Calculated properties

compound	symmetry	system	theory	remark	V/N [Å3/atom]	experiment
PtNiSi2	Pmc21	-1% biaxial strain in the (010) plane	DFT (LDA)	-	13.0	-
dyscrasite (Ag3Sb)	Pmm2	-	DFT-PBEsol	-	18.9	volume 18.93 Å³/atom (diffraction)
VCrSe2	C2/m	-1% biaxial strain in the (001) plane	SevenNet-l3i5 (machine-learned potential)	doubtful	17.9	-
rock-salt NaF	Fm-3m	at 4 GPa	MACE-MPA-0 (machine-learned potential)	-	12.1	NaF (Fm-3m) at ambient pressure: volume 12.44 Å³/atom (303 K, diffraction)
NaBiTe2	I41/amd	-	DFT-r2SCAN	-	32.5	-
SnSi2	C2/m	-	MACE-MPA-0 (machine-learned potential)	-	24.9	-
TaInAs	C2	-	DFT-PBEsol	-	18.8	-
wurtzite silicon carbide	-	+1.5% biaxial strain in the (10-10) plane	CHGNet 0.3.0 (machine-learned potential)	-	10.7	unstrained SiC (P63mc): volume 10.34 Å³/atom (diffraction)
dicobalt silicide	Fm-3m	-	PET-OMat-S (machine-learned potential)	-	12.2	Co2Si (Pnma): volume 10.89 Å³/atom (diffraction)
LiFe2ZnAs2	P4mm	+1% uniaxial strain along [001]	MACE-MPA-0 (machine-learned potential)	-	14.5	-
ordered Si0.5Ge0.5	Pm	-	optB86b-vdW	-	21.9	-
aluminium sulfide	R-3c	-3% biaxial strain in the (0001) plane	PET-MAD-S 1.6 (machine-learned potential)	-	16.6	-
TaZn2	Cmmm	-1.6% uniaxial strain along [001]	PET-OMat-S (machine-learned potential)	-	15.5	-
MgDy2Mn2	P4/mbm	-	DFT-PBE	-	22.3	-
Si7C	C2/m	-	MACE-MPA-0 (machine-learned potential)	-	17.6	-
Cu3Zn3P4	P-43m	-	PET-OMAD-S (machine-learned potential)	-	16.2	-
copper monosulfide	Fm-3m	-	SevenNet-l3i5 (machine-learned potential)	-	14.7	CuS (P63/mmc): volume 17.01 Å³/atom (diffraction)
Mn3Ni2Si	Fd-3m	+1.5% biaxial strain in the (001) plane	DFT-PBEsol	-	12.3	-
Ni3Ga	Fm-3m	-	PET-OMat-S (machine-learned potential)	-	11.4	-
TiCoSi	P-62m	-3% uniaxial strain along [1-100]	DFT-PBE	-	12.8	-
AlGa2P3	I-4m2	+2% biaxial strain in the (001) plane	DFT-PBEsol	-	20.6	-
ordered AlAs0.5Sb0.5	P3m1	-	WC	-	26.4	-
BeCd2Te3	P3m1	-	LAK	-	32.7	-
MgZn6Se7	R3m	-	PET-MAD-S 1.6+D3(BJ) (machine-learned potential)	-	22.8	-
PtAu	P-6m2	-	PET-MAD-S 1.6 (machine-learned potential)	-	16.5	-
Hf3TeSSe4	Cm	-	DFT-PBEsol	-	25.3	-
calcium chloride	Fm-3m	+3% biaxial strain in the (001) plane	SevenNet-l3i5+D3(BJ) (machine-learned potential)	-	25.9	unstrained CaCl2 (Pnnm): volume 28.09 Å³/atom (diffraction)
NbMoS4	P-6m2	+1% uniaxial strain along [11-20]	GFN1-xTB (tight binding)	-	17.1	-
tetragonal silicon disulfide	I-42d	+1.5% biaxial strain in the (001) plane	PBE+D3(BJ)	-	21.2	unstrained SiS2 (I-42d): volume 21.34 Å³/atom (diffraction)
Zr3Ge3N8	R3	+1.6% biaxial strain in the (0001) plane	DFT-PBE	-	14.0	-
HInO2	Pmn21	at 10 GPa	DFT-PBE	-	9.6	HInO2 (Pmn21) at ambient pressure: volume 9.80 Å³/atom (diffraction)
h-boron nitride	P63/mmc	-	r2SCAN+rVV10	-	8.8	volume 9.04 Å³/atom (diffraction)